Simulation summary

rVV10 run on C12H7NO3 [P-1] finished: calculated smallest direct gap = 1.886 eV
optB88-vdW run on Ta2WS4Te2 [P3m1] finished: density of states within about 0.2 eV of the Fermi level = 0.734 states/eV per atom
r2SCAN+SOC run on Pd3PtCu4 [P4/mmm], P4/mmm configuration, 50% heteroatomic pairs finished: density of states within about 0.4 eV of the Fermi level = 1.013 states/eV per atom, energy relative to the Im-3m order = 4.057 meV/atom
HSE06+D3 run on Ga3AlSe2S2 [P3m1], +2.4% uniaxial strain along [1-100] finished: calculated smallest direct gap = 2.336 eV, hole mass (harmonic mean over directions) = 0.526 m_e, energy relative to the unstrained cell = 3.941 meV/atom, uniaxial stress, positive in tension = 2.301 GPa
HSEsol run on Ti2Mo5Co [Pmmm], under uniaxial strain of +3% in the [100] direction, other dimensions fixed finished: density of states within about 0.2 eV of the Fermi level = 0.561 states/eV per atom, spin polarisation near the Fermi level = 20.25 %, largest spin moment on one atom = 1.831 μB
SevenNet-0 (machine-learned potential) run on InGa4P3Sb2 [Imm2], uniaxial [001] strain of +0.8% finished: energy relative to the unstrained cell = 0.250 meV/atom, uniaxial stress, positive in tension = 0.393 GPa
mBJ run on Hg3SbI3 [Pm] finished: calculated smallest direct gap = 0.835 eV
HSE06+BSE run on C4H8N2O4 [C2/m] finished: binding energy of the lowest direct exciton = 2.795 eV, energy of the lowest bright exciton = 3.582 eV
MACE-MPA-0 (machine-learned potential) run on IrRh2CoAl4 [R-3m] (remark: without LO-TO splitting) finished: highest zone-center phonon frequency = 333 cm⁻¹
TM run on Fe2PtCu2Ni2 [C2/m] finished: calculated band gap = 0.0 eV
SevenNet-l3i5 (machine-learned potential) run on Cu4InGaAl2S8 [Amm2], -1% uniaxial strain along [100] finished: volume = 19 Å³ per atom
HSE run on CdHgSe2 [P4/mmm], 0.5 GPa finished: density of states within about 0.4 eV of the Fermi level = 0.274 states/eV per atom
r2SCAN-L run on Ge2Si [I4/mmm], initial structure: I4/mmm finished: density of states within about 0.2 eV of the Fermi level = 0.432 states/eV per atom, mean Fermi velocity = 11.05 10⁵ m/s
rVV10 run on C4H4P8 [P21/c] finished: formation energy = 0.2 eV per atom
HSE run on B7As3Sb4 [R3] finished: volume = 16 Å³ per atom
TPSS run on CsCl-type CsBr, biaxially strained by -1.6% in the (110) plane finished: calculated smallest direct gap = 4.667 eV [experimental value: unstrained CsBr (Pm-3m): band gap 7.3 eV]